Crystal, Space group, System, Method, Remark, Result, expt.
Cu₂Ga₃, No. 164, +0.75% axial strain in the [0001] direction, PET-OMAD-S (machine-learned potential), without LO-TO splitting, ω_max(Γ) 212 cm-1, -
TiAuIn, No. 216, "biaxially strained by +3% in the (001) plane, cell otherwise fixed", DFT (r2SCAN), -, E_strained − E_unstrained 27.01 meV/atom; average in-plane stress (tensile positive) 6.629 GPa, -
Ti₆AgSb₂, No. 189, -, hybrid DFT (HSE06), -, cell volume per atom 18.1 Å^3/atom, -
HfTa₃Nb₄, No. 123, -, WC, doubtful: it includes the strain energy of another functional's geometry, E_f 0.04 eV per atom, -
Ca₂In₂S₅, No. 164, -0.8% (0001) biaxial strain, DFT (LDA), -, E_strained − E_unstrained 0.933 meV/atom; average in-plane stress (tensile positive) -0.792 GPa, -
Y₂Sc₂Ge₂N, No. 139, -, PET-OMat-S (machine-learned potential), -, cell volume per atom 20.2 Å^3/atom, -
Hf₂TiSnC₄, No. 156, -, DFT-PBEsol, doubtful, mean clamped-ion dielectric constant 13.70; average κL at 300 K 31.05 W/(m K); κL perpendicular to c at 300 K 40.58 W/(m K); c-axis lattice thermal conductivity at 300 K 11.99 W/(m K); isotropic average of the lattice thermal conductivity tensor at 300 K in the absence of isotopic disorder 33.96 W/(m K); long-wavelength refractive index n∞ averaged over polarisation directions 3.702, -
K₂Cd₂OSe₂, No. 12, -, MACE-MPA-0 (machine-learned potential), -, G_VRH 11.64 GPa; Hill-averaged Young's modulus 29.70 GPa; Γ-point frequency of the computational cell's topmost phonon branch 512.4 cm-1; Poisson's ratio (Voigt–Reuss–Hill average) 0.276; polycrystalline longitudinal sound velocity 2.980 km s⁻¹; S-wave velocity of the polycrystalline material 1.659 km s⁻¹, -
Cu2AlInSe4, I-4, -, DFT-PBEsol, -, G_VRH 25.38 GPa; Hill-averaged Young's modulus 67.65 GPa; Γ-point frequency of the computational cell's topmost phonon branch 338.2 cm-1; energy relative to the composition-weighted average of CuInSe₂ and CuAlSe₂ in their I-42d forms 4.174 meV/atom; Poisson's ratio (Voigt–Reuss–Hill average) 0.333; polycrystalline longitudinal sound velocity 4.351 km s⁻¹, -
Nb₁₀FeRe, No. 139, -, DFT (r2SCAN), -, total magnetic moment per atom 0.05 μB/atom, -
Ba₂PtCuSb₂, No. 38, -, DFT (r2SCAN), -, lattice constant a 9.837 Å; unit-cell parameter b 4.568 Å; length of lattice vector c 7.920 Å; calculated density 7.249 g/cc; average nearest-neighbor distance 2.949 Å; average bond length from Cu to its 3 closest atoms 2.639 Å, -
wurtzite GaP, P63mc, +1.5% biaxial strain in the (11-20) plane, DFT (LDA), -, computed band-gap energy 1.17 eV, "GaP (P63mc): band gap = 2.19 eV (nanostructure, film, 10 K, photoluminescence excitation)"